r2SCAN predicts that monoclinic Ta₂Pb₂O₇ [P2/c, #13] has a ρ of 9.31 g/cc, an energy above the convex hull of competing phases of 56 meV atom⁻¹ and a crystal binding energy relative to isolated atoms of 6.24 eV per atom.

r2SCAN gives AlF3 [P6/mmm] a K0 of 110 GPa. When AlF3 (R-3c) is measured, the bulk modulus is 53.06 GPa (powder, 295 K, diamond-anvil X-ray diffraction).

HSE06 gives La4RuW5O24 [P1] a calculated direct band gap of 3.03 eV, a calculated Eg (with SOC) of 2.57 eV, a ρ of 6.30 g/cc and an energy above the convex hull of competing phases of 26 meV atom⁻¹.

HSE06 gives Pr2PdO4 [I4/mmm] (remark: 4f levels left out) a calculated direct band gap of 1.27 eV.

r2SCAN gives a pyrochlore Pt₂Er₂O₇(111) slab (remark: may be polar) a surface energy per unit area of 1.8 J/m².

PBEsol predicts that orthorhombic Mo₇Al₅N₁₄ [Cmcm, #63] has a total magnetic moment per atom of 0.0 μB/atom.

HSE06 predicts that MgPt2Al2 [P-3m1] has a ρ of 9.35 g/cc and an energy above the convex hull of competing phases of 48 meV atom⁻¹.

G₀W₀@r²SCAN gives Zn2InNbN4 [I-42m] an onset energy of fast electron-initiated impact ionization (G0W0) of 6.8 eV, a hole energy at the onset of rapid impact ionization from G₀W₀ of 5.9 eV, a G0W0 quasiparticle lifetime of electrons 15 eV above the conduction band minimum of 0.75 fs and a calculated G0W0 quasiparticle gap used in the ionisation rate calculation of 2.98 eV.

r2SCAN gives TiTa3Co8Ga3Si [Pm-3m] a K0 of 215 GPa.

r²SCAN+U gives PtTi15O32 [I-4m2] a volume per atom of 12 Å^3/atom.

r²SCAN+rVV10 gives Ba2La3As3S2 [I4/mmm] an elastic shear modulus of 36 GPa and a Young's modulus E of 89 GPa.

LDA predicts that an orthorhombic Y₅Si₄(121) slab [Pnma, #62] has a workfunction of 2.8 eV.

r2SCAN predicts that triclinic Bi₃AsO₆ [P-1, #2] has a ΔHf of -1.3 eV per atom.

PBEsol gives a tetragonal Bi₂NiLa₄(100) slab [I-42d, #122] (no spin) a workfunction of 3.3 eV.

HSEsol gives tetragonal PtCs₂Br₂Cl₄ [I4/mmm, #139] a calculated direct band gap of 2.94 eV, a ρ of 4.54 g/cc and an energy above the convex hull of competing phases of 3 meV atom⁻¹.

r2SCAN predicts that HgCd2ZnO4 [I-4] has a ΔHf of -1.0 eV per atom.